Computed values

Compound  Symmetry  System  Functional  Remark  Ionization potential (IP) [eV]  lab value
ordered GeS0.5Se0.5  Pmc21, No. 26  sheet, 2 layers thick  optB88-vdW  doubtful  5.03  GeS0.5Se0.5 (alloy, Pnma): ionisation energy 5.6 eV (XPS)
NaLaCd4P4  P2/m  (100) surface, 14.0 Å film  DFT (PBE)  -  4.26  -
ordered In0.5Ga0.5P(100) surface  Pmn21, No. 31  6.1 Å thick film  DFT (LDA)  -  5.67  -
rutile TiO2(001) surface  -  5.8 Å thick film  DFT (LDA)  -  7.10  ionisation energy 7.57 eV (single crystal, (001) face, UPS work function plus XPS valence-band edge)
orthorhombic GeS  Pnma  sheet, 1 layer  rVV10  -  5.12  GeS (orthorhombic layered, Pnma): ionisation energy 5.74 eV (XPS)
HfTe2(001) surface  Fd-3m, No. 227  5.6 Å thick film  DFT (r2SCAN)  -  5.30  -
WSSe  P3m1  sheet, 2 layers  vdW-DF-cx  doubtful  5.69  -
In6Se3Te2S  Cm  sheet, 1 layer  HSE06@PBE  doubtful  6.13  -